First-principles data

At the vdW-DF2 level, ordered Ga0.625Al0.375Sb (Cmm2) shows a calculated maximum gap around the Fermi energy of 0.213 eV and a calculated highest occupied to lowest unoccupied eigenvalue gap of 0.213 eV. According to DFT-HSE06, a Sc_Ca center in Ca3UO6 (R-3) (site fraction 1/12) has a calculated maximum gap around the Fermi energy of 1.957 eV, a calculated highest occupied to lowest unoccupied eigenvalue gap of 1.081 eV, a M_tot per cell of 1 μB and a largest on-site spin moment of 1.064 μB. According to r2SCAN0, ScPbIO6 (P312) has a calculated maximum gap around the Fermi energy of 4.347 eV and a calculated highest occupied to lowest unoccupied eigenvalue gap of 4.347 eV. At the M06-SX level, AgInGa4Te8 (C2) shows a calculated maximum gap around the Fermi energy of 1.120 eV and a calculated highest occupied to lowest unoccupied eigenvalue gap of 1.120 eV. At the HSE03 level, Ag substituting for Sr in Sr2SnO4 (P42/ncm) (1 in 8) shows a calculated maximum gap around the Fermi energy of 2.072 eV, a calculated highest occupied to lowest unoccupied eigenvalue gap of 0.498 eV, a M_tot per cell of 1 μB and a largest on-site spin moment of 0.303 μB. As measured, undoped Sr2SnO4 (Cmce) has an optical gap of 4.6 eV (roughly, at an unstated temperature, by optical absorption). According to HSE12, a sheet of Mo2STe3 has a calculated maximum gap around the Fermi energy of 1.697 eV and a calculated highest occupied to lowest unoccupied eigenvalue gap of 1.697 eV. According to DFT-PBEsol, a B_Ga center (site 5 of 5) in Ga7AlP6As2 (Cmm2) (B doping level: 7.14%) has a calculated maximum gap around the Fermi energy of 1.063 eV and a calculated highest occupied to lowest unoccupied eigenvalue gap of 1.063 eV. According to SCAN+rVV10, Sc2Te3 (P-1) has a calculated maximum gap around the Fermi energy of 0.536 eV and a calculated highest occupied to lowest unoccupied eigenvalue gap of 0.536 eV. According to mBEEF, a Fe_Si center in tetragonal SiS2 (I-42d) (site fraction 1/8) has a calculated maximum gap around the Fermi energy of 2.134 eV and a calculated highest occupied to lowest unoccupied eigenvalue gap of 0.586 eV. At the DFT-HSE06 level, a neutral N_P center in Ga4NPAs2 (P-4m2) (32-atom host supercell) shows a calculated maximum gap around the Fermi energy of 0.209 eV and a calculated highest occupied to lowest unoccupied eigenvalue gap of 0.209 eV. According to DD-RSH-CAM, N substituting for P in In5P2As3 (C2) (1 in 6) has a calculated maximum gap around the Fermi energy of 0.429 eV and a calculated highest occupied to lowest unoccupied eigenvalue gap of 0.429 eV. In the lab, In5P2As3 (alloy, F-43m) shows a band gap of 0.79 eV (film, 77 K, photoluminescence). At the r2SCAN0 level, B substituting for Al (site 1 of 2) in InAl2As3 (Cc) (1 in 12) shows a calculated maximum gap around the Fermi energy of 2.772 eV and a calculated highest occupied to lowest unoccupied eigenvalue gap of 2.772 eV.